Computed values

Formula  Symmetry  Case  experiment  Method  Remark  Result
Sc₅SnTe₄  I4/m, #87  -  -  PET-OMat-S (machine-learned potential)  -  elastic constant C44 15.71 GPa; Poisson's ratio (Hill average) 0.300; longitudinal speed of sound in a polycrystal 4.184 km/s; transverse speed of sound in a polycrystal 2.236 km/s; elastic Debye temperature 251.8 K
Hf5NbCo4  P4/mmm  -  -  PBEsol  -  net magnetic moment 0.15 μB/atom
Mn₂FePt₉  P3̄m1, #164  -  -  HISS  -  calculated band gap 0.00 eV
Ti₂SiN  R3̄m, #166  -  -  LDA  -  density of states within about 0.2 eV of the Fermi level 0.669 states/eV per atom; mean Fermi velocity 4.069 10⁵ m/s
Hf3Ge2  P4/mbm  +6.75% shear strain between [001] and [110]  -  r2SCAN+rVV10  -  density of states within about 0.2 eV of the Fermi level 0.611 states/eV per atom
In3AlGa2P3Sb3  P31m  P31m order with 67% unlike pairs  -  PBEsol  -  volume 27.0 Å³/atom
LaFeIrGa₂  I4̄m2, #119  -  -  MS-PBEl  -  net magnetic moment 0.47 μB/atom
CrO  P42/mmc  -0.8% biaxial strain in the (001) plane  -  MACE-MPA-0 (machine-learned potential)  doubtful: it relaxed to a cell whose proportions differ from the given one's by over 8%  volume 12.8 Å³/atom
caesium dichlorobromide  P6₃/mmc, #194  +2% (0001) biaxial strain  -  PBEsol  -  volume 49.9 Å³/atom
Pt3Si4  C2/m  -  -  MACE-MPA-0 (machine-learned potential)  -  lowest optical phonon at the zone centre (negative if imaginary) 37.64 cm⁻¹
Co2Ir2NiAg  Amm2  -  -  r²SCAN  -  density of states within about 0.2 eV of the Fermi level 0.783 states/eV per atom; spin polarisation near the Fermi level -22.77 %; largest spin moment on one atom 2.122 μB
IrRhGe4  P4/mmm  -  -  PET-OMat-S (machine-learned potential)  -  elastic constant C44 10.09 GPa; Poisson's ratio (Hill average) 0.453; longitudinal speed of sound in a polycrystal 3.938 km/s; transverse speed of sound in a polycrystal 1.160 km/s; elastic Debye temperature 150.8 K
Y2Co6Al3B  P-6m2  on the lattice of Y2Ir6Al3B  -  PBEsol  -  density of states within about 0.4 eV of the Fermi level 1.137 states/eV per atom; spin polarisation near the Fermi level -38.50 %; largest spin moment on one atom 0.438 μB
Ni₇Zn₃  C2/m, #12  -  -  PBEsol  -  net magnetic moment 0.16 μB/atom
TiAuAl  P6₃/mmc, #194  -  -  HSE06  -  calculated band gap 0.00 eV
rutile vanadium(IV) oxide  -  -  volume = 9.77 Å³/atom (diffraction)  PBEsol  -  volume 9.6 Å³/atom